The (11-20) surface of LiAgC2 (P-6m2) (5.6 Å film) was studied in HSE, where its computed bandgap energy equals 3.06 eV. the Ti₄Co₅Cu (101) surface (P4/mmm) (thickness t = 8.7 Å) was studied in r2SCAN+rVV10 (remark: doubtful), where its computed bandgap energy equals 0.00 eV. Y₂O₂Cl₅ (Cmmm) was studied in PBEsol+U, where its computed bandgap energy equals 0.00 eV. Within r²SCAN, a (101) film of Co2PtNi2Al5 (about 8 Å thick (on the ordered crystal's own axes)) is found to have a computed bandgap energy of 0.00 eV. Within MVS, the (010) surface of Rh5Sn (C2/m) (3.9 Å film) is found to have a computed bandgap energy of 0.00 eV. ScRu₄Sn₃ (I4/mmm) was studied in HSE, where its computed bandgap energy equals 0.00 eV. Within BEEF-vdW, Zr₃AlN (Cmcm) is found to have a computed bandgap energy of 0.00 eV. Within HSE, the RuCoNi (100) surface (C2/m) (thickness t = 10.5 Å) is found to have a computed bandgap energy of 0.00 eV. Within rVV10, Co₃NiO₈ (R3̄m) is found to have a computed bandgap energy of 0.00 eV. Within M11, Cs2LiAgBr4 (P4mm) is found to have a computed bandgap energy of 8.14 eV. the LaYNiCu (010) surface (Amm2) (thickness t = 11.3 Å) was studied in HSE, where its computed bandgap energy equals 0.00 eV. TiPt₅Au₃ (Imm2) was studied in HISS, where its computed bandgap energy equals 0.00 eV. Within HSE12, Pb₄CdSe₃Te₂ (C2/m) is found to have a computed bandgap energy of 1.14 eV. B4 MgSe was studied in PBEsol+D3(BJ), where its computed bandgap energy equals 2.52 eV. Experiment gives MgSe (zincblende, F-43m) a band gap of 4.0 eV. the Te (010) surface (P2₁2₁2₁) (thickness t = 8.5 Å) was studied in HSE, where its computed bandgap energy equals 0.73 eV. In the lab, bulk Te (helical chains) shows a band gap of 0.33 eV. The (001) surface of Mg2PdSn2 (I41/amd) (4.9 Å film) was studied in HISS, where its computed bandgap energy equals 0.00 eV. Within GGA-PBEsol, ordered In₀.₇₅Ga₀.₂₅As₀.₅P₀.₅ (Pmm2) (remark: doubtful: the gap is so narrow that the bands may be crossed or inverted) is found to have a computed bandgap energy of 0.11 eV. Within GLLB-SC, PdGeS₂Te (C2/m) is found to have a computed bandgap energy of 1.57 eV. MgScPt (Pnma) was studied in r2SCAN+SOC, where its computed bandgap energy equals 0.00 eV. The (100) surface of TiPt4 (Imma) (7.9 Å film) was studied in r²SCAN, where its computed bandgap energy equals 0.00 eV. The (10-11) surface of Ag3Ga2 (R-3) (12.0 Å film) was studied in HSE, where its computed bandgap energy equals 0.00 eV. Within HSE12s, the MgZn₂O₃ (101̄0) surface (P3̄m1) (thickness t = 10.4 Å) is found to have a computed bandgap energy of 1.56 eV. As measured, MgZn2O3 (alloy, P63mc) has a band gap of 3.99 eV (film, optical transmission). Within HSEsol, Ca₂RhN₂ (I4/mmm) is found to have a computed bandgap energy of 0.00 eV. Within HSE03, the Ag₃PTe₄ (100) surface (Pmn2₁) (thickness t = 4.3 Å) is found to have a computed bandgap energy of 1.02 eV. Within HSEsol, the (001) surface of PbTe2 (Pa-3) (15.3 Å film) is found to have a computed bandgap energy of 1.00 eV. Within GGA-PBEsol, Ce2SeF4 (R-3m) is found to have a computed bandgap energy of 0.00 eV. Within HSE, MgLa₄Ag₂Cu (C2/m) is found to have a computed bandgap energy of 0.00 eV. The (100) surface of HfSnSe2Te2 (C2/m) (12.5 Å film) was studied in HSE, where its computed bandgap energy equals 0.00 eV. The (010) surface of Ba3Mg2As4 (C2/m) (6.8 Å film) was studied in HSEsol (remark: doubtful: the gap is so narrow that the bands may be crossed or inverted), where its computed bandgap energy equals 0.10 eV. Within HSE12s, Au₈AgZn₆ (R3̄) is found to have a computed bandgap energy of 0.00 eV. Within HSE, a (100) film of Au8Ag3 (about 13 Å thick ({510} on the underlying cubic axes), with Hg for the outermost Au) is found to have a computed bandgap energy of 0.00 eV. Within HSE, the AgBiF₄ (101) surface (P4/mmm) (thickness t = 9.8 Å) is found to have a computed bandgap energy of 4.18 eV.